First-principles data

## cation-first junction between AlGaIn2As4 and underlying AlGa3As2Sb2 held at +0.25% strain
HSE06 with PBE spin-orbit shift and PBE potential alignment results
remark: positive if it keeps its carrier in the second material
valence band offset: 0.373 eV
conduction band offset: -0.0786 eV

## orthorhombic TlOCl (space group Pmmn), (001) facet
DD-RSH-CAM, with the vacuum from r2SCAN+rVV10 results
ionisation energy by DD-RSH-CAM: 9.07 eV
electron affinity by DD-RSH-CAM: 6.11 eV

## crystal of WS2 with tantalum doping of 10^17.1 per cm³, thermally annealed at 425 °C following 600 °C growth at anion share 0.3 under hydrogen at 10^−3.5 bar
VASP (PBEsol) results
remark: hydrogen from H2 or its compound with the anion, whichever gives it the lower chemical potential
log10 of the holes per cm³: 16.87
supersaturation: -1.26 eV

## monoclinic Fe2SiP (space group P2_1)
r2SCAN results
volume: 11 Å³ per atom

## rhombohedral La2GeCl2 (space group R-3m)
r2SCAN+rVV10 results
net magnetic moment: 0.0 μB per atom

## Ca3AsCl3 (space group Pm-3m)
r2SCAN+rVV10 results
formation energy: -2.4 eV per atom

## LiVO2(OH)2 (space group P21)
r2SCAN results
volume: 13 Å³ per atom

## cubic IrAlSi (space group F-43m)
r2SCAN results
volume: 16 Å³ per atom

## trigonal Li3LaSb2 (space group P-3m1), (0001) facet, another cut of the same face
r2SCAN results
remark: may be polar
surface energy: 0.7 J/m²

## diamond C(111) (θ_H = ⅔ ML, θ_N = ⅓ ML) under an applied strain of −0.5%
PBEsol results
remark: counted from the hydrogen-terminated face
added surface stress: 5.54 N/m

## Al2O3: α-Al2O3 with 1 N added and 3 O removed, in charge state +1, structure efb243
Our DFT code (PBEsol) results
energy from the start: -0.14 eV

## FeNbO4 (space group C2/m)
r2SCAN+U results
volume: 13 Å³ per atom
experimental value: volume 12.11 Å³/atom (diffraction)

## Hf3Cu3Sn3Sb (space group R3c)
r2SCAN results
volume: 19 Å³ per atom

## monoclinic Y3NiGa (space group C2/m)
r2SCAN results
net magnetic moment: 0.2 μB per atom

## ZrNbSn (space group I4/mmm)
r2SCAN results
density: 7.89 g/cm³
cohesive energy: 5.59 eV/atom
states at Fermi level: 0.502 per eV per atom

## half-Heusler LuPdBi, (110) facet
r2SCAN+rVV10 results
work function: 3.8 eV